{"compound": "gallium aluminum nitride GaAlN₂", "space_group": "P3m1", "method": "GGA-PBE", "remark": "without LO-TO splitting", "ω_max(Γ) [cm-1]": 752}
{"compound": "B2 TiRu", "space_group": "Pm-3m", "system": "-1.2% [110] uniaxial strain", "method": "PET-OMat-S (machine-learned potential)", "remark": "without LO-TO splitting", "ω_max(Γ) [cm-1]": 221}
{"compound": "magnesium zinc oxide Mg₃ZnO₄", "space_group": "P4/mmm", "system": "at 2.5 gigapascals", "method": "rigid-ion Morse (force field)", "remark": "without LO-TO splitting", "ω_max(Γ) [cm-1]": 678}
{"compound": "CuBr-IV", "space_group": "P4/nmm", "method": "PBE+D3(BJ)", "remark": "without LO-TO splitting", "ω_max(Γ) [cm-1]": 172, "measured": "CuBr (F-43m): highest zone-centre phonon 135 cm⁻¹ (77 K, inelastic neutron scattering)"}
{"compound": "Li-Ru-In compound LiRuIn₂", "space_group": "Fm-3m", "system": "+4.5% (110) biaxial strain, out-of-plane dimension fixed", "method": "SevenNet-0 (machine-learned potential)", "remark": "without LO-TO splitting", "ω_max(Γ) [cm-1]": 233}
{"compound": "lead zirconium tin oxide Pb₂ZrSnO₆", "space_group": "P4/mmm", "method": "GGA-PBE", "remark": "without LO-TO splitting", "ω_max(Γ) [cm-1]": 747}
{"compound": "lithium silver antimonide Li₂AgSb", "space_group": "Fm-3m", "method": "RPBE", "remark": "doubtful: differences from other cells or methods may come from unequal k-meshes, smearings or other settings; without LO-TO splitting", "ω_max(Γ) [cm-1]": 310}
{"compound": "zinc-blende ZnSe", "space_group": "F-43m", "system": "-1.5% biaxial strain in the (001) plane", "method": "GGA-PBE", "remark": "without LO-TO splitting", "ω_max(Γ) [cm-1]": 201, "measured": "unstrained ZnSe (zinc blende, F-43m): highest zone-centre phonon 205 cm⁻¹ (powder, 300 K, Raman scattering)"}
{"compound": "ZnGeN₂", "space_group": "P3m1", "system": "biaxial ε∥ = +2.25%, (0001) plane", "method": "PBE+D3(BJ)", "remark": "without LO-TO splitting", "ω_max(Γ) [cm-1]": 721, "measured": "unstrained ZnGeN2 (Pna21): highest zone-centre phonon 785.9 cm⁻¹ (single crystal, polarized micro-Raman)"}
{"compound": "lithium vanadium selenide Li₂VSe₂", "space_group": "P-4m2", "method": "MACE-MPA-0 (machine-learned potential)", "remark": "without LO-TO splitting", "ω_max(Γ) [cm-1]": 336}
{"compound": "SiGe", "space_group": "Pm", "system": "uniaxial ε_[001] = -3%, ε⊥ = 0", "method": "MACE-MPA-0 (machine-learned potential)", "remark": "without LO-TO splitting", "ω_max(Γ) [cm-1]": 430, "measured": "Si0.5Ge0.5 (diamond-type random alloy, Fd-3m): highest zone-centre phonon 490 cm⁻¹ (film, 300 K, Raman scattering)"}
{"compound": "strontium aluminum niobium oxide Sr₂AlNbO₆", "space_group": "P4/mmm", "method": "MACE-MPA-0 (machine-learned potential)", "remark": "without LO-TO splitting", "ω_max(Γ) [cm-1]": 695}
{"compound": "Ag₅PS₄Cl₂", "space_group": "Amm2", "method": "GGA-PBEsol", "remark": "without LO-TO splitting", "ω_max(Γ) [cm-1]": 500}
{"compound": "potassium magnesium telluride K₆MgTe₄", "space_group": "P6₃mc", "method": "PET-MAD-S 1.6 (machine-learned potential)", "remark": "without LO-TO splitting", "ω_max(Γ) [cm-1]": 244}
{"compound": "ZnNiTi2O6", "space_group": "R3", "method": "rigid-ion Morse (force field)", "remark": "without LO-TO splitting", "ω_max(Γ) [cm-1]": 800}
{"compound": "zirconium platinum silicide ZrPtSi", "space_group": "F-43m", "system": "at the lattice parameters of TiPtSi", "method": "r²SCAN", "remark": "without LO-TO splitting", "ω_max(Γ) [cm-1]": 327}
{"compound": "hexagonal close-packed Mg", "system": "at 4 gigapascals", "method": "MACE-MPA-0 (machine-learned potential)", "remark": "without LO-TO splitting", "ω_max(Γ) [cm-1]": 261, "measured": "Mg (hcp, P63/mmc) at ambient pressure: highest zone-centre phonon 7.23 THz (290 K, Γ3+ mode, from force-constant fit to measured phonon data)"}
{"compound": "ReMoN₂O₂", "space_group": "Pc", "method": "CHGNet 0.3.0 (machine-learned potential)", "remark": "without LO-TO splitting", "ω_max(Γ) [cm-1]": 660}
{"compound": "InGaBAs₃", "space_group": "P3m1", "method": "GGA-PBE", "remark": "without LO-TO splitting", "ω_max(Γ) [cm-1]": 598}
{"compound": "Au2NiAg", "space_group": "F-43m", "method": "r²SCAN", "remark": "without LO-TO splitting", "ω_max(Γ) [cm-1]": 165}
{"compound": "yttrium nickel silicide Y₂NiSi₃", "space_group": "P-6m2", "method": "PET-OMat-S (machine-learned potential)", "remark": "without LO-TO splitting", "ω_max(Γ) [cm-1]": 440}
{"compound": "Ba-Pd compound BaPd₅", "space_group": "P6/mmm", "method": "PET-OMAD-S (machine-learned potential)", "remark": "without LO-TO splitting", "ω_max(Γ) [cm-1]": 234}
{"compound": "rock-salt GeC", "system": "biaxial ε∥ = -3%, (001) plane", "method": "PET-OMat-S (machine-learned potential)", "remark": "without LO-TO splitting", "ω_max(Γ) [cm-1]": 322}
{"compound": "C", "system": "freestanding sheet, uniaxially strained in-plane by +1%, normal to a shortest lattice vector", "method": "LCBOP (force field)", "remark": "without LO-TO splitting", "ω_max(Γ) [cm-1]": 1510}